DFT results

## W3Mo5 in C2, +2.4% biaxial strain in the (001) plane, other dimensions held
EAM (force field) results
energy relative to the unstrained cell: 34.93 meV/atom
mean in-plane stress, positive in tension: 13.92 GPa

## CaZn2O3 in P3m1
rigid-ion Morse (force field) results
remark: without LO-TO splitting
highest zone-center phonon: 705 cm⁻¹

## Sn2ZrTiO6 in Pmm2
SevenNet-l3i5 (machine-learned potential) results
lowest optical phonon at the zone centre (negative if imaginary): -115.7 cm⁻¹

## IrPdNi2Si4 in Pm
SevenNet-l3i5 (machine-learned potential) results
remark: without LO-TO splitting
highest zone-center phonon: 370 cm⁻¹

## SiSe2 in P63/mmc
r2SCAN+D3(BJ) results
remark: doubtful: it relaxed to a cell whose proportions differ from the given one's by over 8%
computed band gap: 0.00 eV
measured: SiSe2 (phase not stated): band gap 2.4 eV

## ordered Cs0.5Rb0.5Cl4 in Pc, -1.5% biaxial strain in the (100) plane
MACE-MPA-0 (machine-learned potential) results
volume: 34.7 Å³ per atom

## SiMoN2 in P4/mmm
PET-OMAD-S (machine-learned potential) results
remark: without LO-TO splitting
highest zone-center phonon: 500 cm⁻¹

## KP2BiSe6 in P21
PBE+D4 results
volume: 26.6 Å³ per atom
measured: volume 27.13 Å³/atom (diffraction)

## Zr4CoNi3Si4 in Pm
MS2 results
volume: 14.6 Å³ per atom

## Nb3ZrO8 in I-42m
PBE results
remark: doubtful
density of states within about 0.4 eV of the Fermi level: 0.746 states/eV per atom

## RbMo2O6 in Fd-3m
LDA results
magnetic moment: 0.09 μB per atom

## Ga2PN in P-4m2, at 4 GPa
r2SCAN+rVV10 results
volume: 14.9 Å³ per atom

## ordered In0.75Ga0.25Sb in P-43m
PBE results
remark: doubtful
shear modulus (Hill average): 14.84 GPa
Young's modulus (Hill average): 39.42 GPa
elastic constant C11: 53.47 GPa
elastic constant C12: 30.78 GPa
elastic constant C44: 17.75 GPa
Poisson's ratio (Hill average): 0.329

## WC in Fm-3m, -1.5% biaxial strain in the (110) plane, other dimensions held
MACE-MPA-0 (machine-learned potential) results
energy relative to the unstrained cell: 12.69 meV/atom
mean in-plane stress, positive in tension: -14.50 GPa

## KNa5S6 in Amm2
PBE results
computed smallest direct gap: 1.758 eV

## Ta2Se5 in Cmmm
PBE results
volume: 28.8 Å³ per atom

## In2PBr in R3m
PET-OMAD-S+D3(BJ) (machine-learned potential) results
lowest optical phonon at the zone centre (negative if imaginary): 27.67 cm⁻¹

## BaAl2HfO6 in P4/mmm
r2SCAN+rVV10 results
computed band gap: 2.54 eV

## InBi in Immm
PBEsol results
volume: 29.0 Å³ per atom
measured: InBi (P4/nmm): volume 29.88 Å³/atom (diffraction)

## ordered AlP0.5As0.5 in P-4m2
PBE+D3(BJ)+SOC results
computed smallest direct gap: 1.417 eV

## ScAuNAs in R3m, at 3 GPa
r2SCAN results
volume: 18.5 Å³ per atom

## TaNb2N3 in Cm
r2SCAN results
lattice constant a: 7.700 Å
lattice constant b: 2.949 Å
lattice constant c: 5.864 Å
density: 10.43 g/cm³
mean distance to the nearest neighbour: 2.223 Å
β of the conventional cell: 102.1 °

## ordered Mg0.5Zn0.5WO3 in R3
PET-OMAD-S (machine-learned potential) results
lowest optical phonon at the zone centre (negative if imaginary): -151.5 cm⁻¹

## In2GaAlS6 in P-6m2
HSE06@PBE results
computed band gap: 1.30 eV

## Ta6CAsN4 in Pm, +1% uniaxial strain along [100]
PBE results
volume: 13.0 Å³ per atom

## BiAlO3 in R3m, +3% biaxial strain in the (0001) plane
PBE0@PBE results
computed band gap: 4.76 eV

## YCd3 in Fm-3m, at 4 GPa
r2SCAN results
remark: without LO-TO splitting
highest zone-center phonon: 174 cm⁻¹

## Ag5PS4Cl2 in Amm2, +2.25% shear strain between [001] and [100]
PBEsol results
mean distance to the nearest neighbour: 2.318 Å
shortest distance from P to its first shell of neighbours: 2.075 Å
longest distance from P to its first shell of neighbours: 2.080 Å

## ordered GaTe0.25Se0.5S0.25 in R3m, -2.25% uniaxial strain along [11-20]
PET-MAD-S 1.6+D3(BJ) (machine-learned potential) results
energy relative to the unstrained cell: 3.460 meV/atom
uniaxial stress, positive in tension: -2.044 GPa

## AsI3 in R-3, at 2 GPa
r2SCAN results
electron effective mass: 0.44 electron masses

## Zr3Ge3N8 in R3, +2% biaxial strain in the (0001) plane, other dimensions held
GLLB-SC results
computed smallest direct gap: 3.591 eV

## SrCuP in P63/mmc
SevenNet-l3i5 (machine-learned potential) results
volume: 21.0 Å³ per atom